Pb2Y in Cmcm / HSEsol+SOC / mean atomic volume 27.3 Å^3/atom [experiment: volume = 27.77 Å³/atom (diffraction)]
ZnMg3Se4 in R-3m / BLYP / mean atomic volume 21.5 Å^3/atom
CuAgHf4 in P4/mmm / DFT (PBEsol) / mean atomic volume 19.0 Å^3/atom
hafnon (HfSiO4), -1% biaxial strain in the (110) plane / r2SCAN0 / mean atomic volume 10.5 Å^3/atom [experiment: unstrained HfSiO4 (I41/amd): volume = 10.73 Å³/atom (diffraction)]
WTiSiC3 in P3m1 / HISS / mean atomic volume 11.9 Å^3/atom
Sr5BaSSe3Te2 in Cm, -1.6% uniaxial strain along [100] / r2SCAN meta-GGA / mean atomic volume 33.1 Å^3/atom
Zn2GeO4 in Imma / MACE-MPA-0 (machine-learned potential) / mean atomic volume 11.0 Å^3/atom [experiment: Zn2GeO4 (R-3): volume = 13.41 Å³/atom (diffraction)]
Ga5InN4As2 in P1 / DFT (PBEsol) / mean atomic volume 15.1 Å^3/atom
zinc blende CdO / optB88-vdW / mean atomic volume 17.0 Å^3/atom [experiment: CdO (Fm-3m): volume = 12.94 Å³/atom (diffraction)]
CaAg2Ge in R-3m / r2SCAN meta-GGA / mean atomic volume 21.7 Å^3/atom
Sn2TeSe6 in C2/m / r2SCAN+rVV10 / mean atomic volume 27.0 Å^3/atom
InGaBAlP4 in Pm, -1.2% uniaxial strain along [001] / DFT-LDA / mean atomic volume 18.6 Å^3/atom
GaPt5 in P2/m / r2SCAN meta-GGA / mean atomic volume 15.1 Å^3/atom
Zn2Cd3MgS6 in P3m1 / r2SCAN meta-GGA / mean atomic volume 23.0 Å^3/atom
Al2GaB6 in R-3m / WC / mean atomic volume 8.8 Å^3/atom
Zn2CuPd in Fm-3m / GAM / mean atomic volume 14.4 Å^3/atom
SrBa2Sb2 in P-3m1 / PET-OMat-S+D3(BJ) (machine-learned potential) / mean atomic volume 41.8 Å^3/atom
CsRbAs2F8 in C2 / DFT-LDA / mean atomic volume 18.1 Å^3/atom
Bi2Mg2Ca in P-3m1, -1.5% biaxial strain in the (0001) plane / r2SCAN meta-GGA / mean atomic volume 29.4 Å^3/atom [experiment: unstrained Bi2Mg2Ca (P-3m1): volume = 29.57 Å³/atom (173 K, diffraction)]
ScTlF6 in R-3, at 5 GPa / DFT (PBEsol) / mean atomic volume 13.1 Å^3/atom
PtS2 in Fd-3m / r2SCAN meta-GGA / mean atomic volume 20.8 Å^3/atom [experiment: PtS2 (P-3m1): volume = 18.26 Å³/atom (diffraction)]
SnMgPbS3 in Imm2 / mBEEF / mean atomic volume 23.3 Å^3/atom
Ga3Cu2La in P6/mmm, -0.8% biaxial strain in the (10-10) plane / PET-OMat-S (machine-learned potential) / mean atomic volume 17.5 Å^3/atom
Sc2S2Se in R-3m / vdW-DF-cx / mean atomic volume 22.0 Å^3/atom